| Formula | Symmetry | Case | measured | Theory | Computed energy gap [eV] |
|---|---|---|---|---|---|
| CuSr<sub>2</sub>O<sub>3</sub> | Immm | biaxially strained by +2.4% in the (001) plane | unstrained CuSr2O3 (Immm): optical gap = 1.5 eV (roughly, the absorption edge, at an unstated temperature) | r²SCAN | 0.00 |